First-principles data

SOGGA gives Mg2ZrRh4Ge (P4/mmm) a D(E) averaged from about 0.2 eV below to about 0.2 eV above E_F of 0.268 states/eV per atom.
DFT (r2SCAN) gives AsMg₂P₃Sn₂ (#5) a CBM effective mass of 0.15 m0.
SevenNet-0 (machine-learned potential) gives Al2PAs (P-4m2) a total-energy difference E − E(ordered I-42d) of 2.278 meV per atom.
In the lab, unstrained B2Co3Sm (P6/mmm) shows a saturation moment per atom of 0.02 μB. DFT-PBEsol gives B₂Co₃Sm (#191) (-1.2% [0001] uniaxial strain) a magnetic moment of 0.80 Bohr magnetons per atom.
DFT (r2SCAN) gives ZrRuSi (P-62m) (remark: doubtful: the k-mesh, or the interpolation on it, may be too coarse) an optical reflectivity at a wavelength of 589 nm of 54.01 %, an index of refraction at 589 nm of 4.288 and a k (589 nm) of 3.054.
PET-OMat-S (machine-learned potential) predicts that Hg₅S₃Se₃Zn (#156) has a formation energy of -0.24 eV atom⁻¹.
PBEsol+U predicts that CaTiP2O8 (C2/m) has a calculated band gap of 2.84 eV.
r2SCAN+D3(BJ) predicts that Hf₂PtS₆ (#12) (pressurized to 6 GPa) (remark: doubtful) has a directionally averaged hole effective mass (harmonic mean) of 0.756 m0.
PET-OMat-S (machine-learned potential) predicts that InPd₂ (#12) (remark: without LO-TO splitting) has an ω_max(Γ) of 184 cm⁻¹.
DFT-PBEsol gives Pd2AgSn (P4/mmm) a D(E) averaged from about 0.2 eV below to about 0.2 eV above E_F of 0.608 states/eV per atom, a shear modulus (VRH average) of 34.17 GPa, an E_VRH of 95.09 GPa, a second-order elastic constant C11 of 180.6 GPa, a second-order elastic constant C12 of 146.2 GPa and a second-order elastic constant C13 of 122.6 GPa.
DFT (r2SCAN) gives ZrTiV3Co (R3m) a D(E) averaged from about 0.2 eV below to about 0.2 eV above E_F of 0.698 states/eV per atom.
GAM gives Fe5Pt6Pd (Cmmm) (spins ferromagnetic) a magnetic moment of 1.53 Bohr magnetons per atom.
HSE06+D3 gives ordered InTe₀.₅Se₀.₅ (#156) (P3m1 atomic arrangement with 17% mixed pairs) a V/N of 33.1 Å³/atom.
In the lab, HfS0.5Se1.5 (alloy, P-3m1) shows a band gap of 1.35 eV (300 K, optical absorption edge). GW (G0W0@PBE) predicts that ordered HfS₀.₅Se₁.₅ (#156) has a calculated band gap of 1.17 eV.
SevenNet-0 (machine-learned potential) predicts that Co₅Ni₄Rh (#156) has a formation energy of 0.07 eV atom⁻¹.
DFT (r2SCAN) gives CsInSe (#129) a calculated minimum direct band gap of 0.817 eV.